Calculated properties

## Cu2GeS3 in Imm2
HSE06 results
remark: doubtful: it includes the strain energy of another functional's geometry
formation energy per atom: -0.4 eV/atom
experimental value: Cu2GeS3 (Cc): formation enthalpy = -226 kJ/mol, or -0.39 eV/atom (298 K, EMF)

## HgNaCsSe2 in I-4m2
WC results
electron band mass: 0.12 m₀

## ordered Cd0.2Zn0.8S0.8Te0.2 in R3m
r²SCAN results
lattice parameter a: 3.977 Å
lattice parameter c: 49.09 Å
density: 4.666 g/cm^3
mean nearest-neighbour distance: 2.382 Å

## Ga2Al2N3As in P3m1
SevenNet-0 (machine-learned potential) results
remark: doubtful: it relaxed to a cell whose proportions differ from the given one's by over 8%
formation energy per atom: -0.5 eV/atom

## RhPtB2 in I-4m2
r²SCAN results
remark: without LO-TO splitting
highest phonon wavenumber at q = 0 (without LO–TO splitting): 801 1/cm

## Pb2HfSe4 in I4/mmm
r²SCAN results
remark: without LO-TO splitting
highest phonon wavenumber at q = 0 (without LO–TO splitting): 241 1/cm

## Ir7Mo in Fm-3m
rSCAN results
atomic volume: 14 Å^3/atom

## Al3ZnLa3Si2 in P-62m
r²SCAN results
density: 5.075 g/cm^3
mean nearest-neighbour distance: 2.859 Å
lattice parameter a: 7.292 Å
lattice parameter c: 4.399 Å
average distance from the La site to its 11 nearest neighbors: 3.257 Å

## AlScB4 in P6/mmm, m/n superlattice, m = 1, n = 1
PBEsol results
phonon-induced electrical resistivity parallel to the basal plane at 300 K: 9.527 uOhm cm
c-axis electron-phonon resistivity at 300 K: 4.997 uOhm cm
total EPC strength λ: 0.279
electron mean free path (EMFP) at 300 K: 17.23 nm

## TaNbPd4 in C2/m
PBEsol results
atomic volume: 15 Å^3/atom

## CaGeCl4 in C2/m
rVV10 results
remark: without LO-TO splitting
highest phonon wavenumber at q = 0 (without LO–TO splitting): 256 1/cm

## PtNi5 in P-6m2
r²SCAN results
density: 11.58 g/cm^3
mean nearest-neighbour distance: 2.459 Å
lattice parameter a: 2.577 Å
lattice parameter c: 12.18 Å
average distance from the Pt site to its 12 nearest neighbors: 2.627 Å

## Li2CdPbBr6 in R3
r²SCAN results
harmonic average of the effective mass of holes over crystal directions: 1.448 m₀

## IrSc2Mg in P4/mmm
LDA results
computed VBM–CBM gap: 0.0 eV

## zinc-blende InSb in F-43m, +2% uniaxial strain along [110]
LAK results
atomic volume: 38 Å^3/atom
experimental value: unstrained InSb (F-43m): volume = 33.98 Å³/atom (diffraction)

## NiCuGe3O8 in Cm, biaxially strained by -1.5% in the (100) plane
r²SCAN results
atomic volume: 10 Å^3/atom